Computed values

Crystal & Space group & Case & Theory & Remark & Result & measured \\
\hline
GaMn6N2Zn & Fm-3m & - & LDA & - & lattice constant a 7.385 Å; D_calc 8.128 g/cc; average distance from each atom to its closest neighbor 1.999 Å & - \\
MnO2 & P42nm & biaxially strained by -3% in the (001) plane, cell otherwise fixed & PBE & doubtful & ΔE vs. the undeformed cell 29.33 meV per atom & - \\
MnO4Ti & Cmmm & - & r²SCAN & doubtful & mh* (harmonic average over directions) 2.768 m0 & - \\
ScIn3O6 & Cm & - & PBEsol & - & D_calc 6.244 g/cc; average distance from each atom to its closest neighbor 2.073 Å; lattice constant a 12.09 Å; unit cell dimension b 3.261 Å; unit cell dimension c 6.824 Å; lattice angle β of the conventional cell 106.4 ° & - \\
KLuTe2 & I4/mcm & at the lattice parameters of LuTlTe2 & PBEsol & - & mh* (harmonic average over directions) 0.836 m0 & - \\
3C-CSi & F-43m & biaxially strained by +0.5% in the (001) plane & EDIP (force field) & - & min. optical phonon freq. at Γ (imag. as negative) 1086 1/cm & - \\
Ag3In & P-3m1 & +2.4% biaxial strain in the (0001) plane & r²SCAN & - & D(E) averaged from about 0.2 eV below to about 0.2 eV above EF 0.276 states/eV per atom; avg. in-plane stress (+ = tension) 2.821 GPa & - \\
1T-Se2Sn & - & biaxially strained by -0.5% in the (0001) plane & LDA & - & average volume per atom 24.6 A^3/atom & unstrained Se2Sn (P-3m1): volume 25.73 Å³/atom (diffraction) \\
AgK5Se3 & P-62m & biaxially strained by +1.5% in the (0001) plane & PBEsol & - & lattice constant a 8.941 Å; unit cell dimension c 4.778 Å; D_calc 2.712 g/cc; average distance from each atom to its closest neighbor 2.975 Å; shortest Ag–neighbor distance in the first coordination shell 2.602 Å; maximum distance from Ag to its first-shell neighbors 2.602 Å & - \\
AuCuGa2Se4 & I-4 & - & SevenNet-l3i5 (machine-learned potential) & - & G_VRH 16.54 GPa; Young's modulus (Voigt–Reuss–Hill average) 45.22 GPa; elastic stiffness c11 72.63 GPa; elastic stiffness c12 49.57 GPa; elastic stiffness c13 49.02 GPa; elastic stiffness c33 70.63 GPa & - \\
FeMg2O6V & P4/mmm & - & PBEsol & - & average volume per atom 10.1 A^3/atom & - \\
O4SiTi & Cmmm & biaxially strained by +2% in the (001) plane, cell otherwise fixed & MACE-MPA-0+D3(BJ) (machine-learned potential) & without LO-TO splitting & ω_max(Γ) 808 1/cm & - \\
B2C2Cd3Ge3 & P-6m2 & - & PET-OMat-S (machine-learned potential) & - & G_VRH 21.24 GPa; Young's modulus (Voigt–Reuss–Hill average) 58.75 GPa; elastic stiffness c11 147.2 GPa; elastic stiffness c12 95.02 GPa; elastic stiffness c13 47.80 GPa; elastic stiffness c33 106.5 GPa & - \\
ordered Al1.5Ga1.5N2As & P3m1 & biaxially strained by +0.8% in the (0001) plane & PET-OMat-S (machine-learned potential) & - & average volume per atom 14.7 A^3/atom & - \\
SnTe4Zn3 & P4/mmm & - & PET-OMAD-S (machine-learned potential) & - & formation energy -0.17 eV atom⁻¹ & - \\
Rb2AgInCl6 double perovskite & Fm-3m & -1% biaxial strain in the (001) plane & HSE06@PBE & - & theoretical bandgap energy 2.26 eV & - \\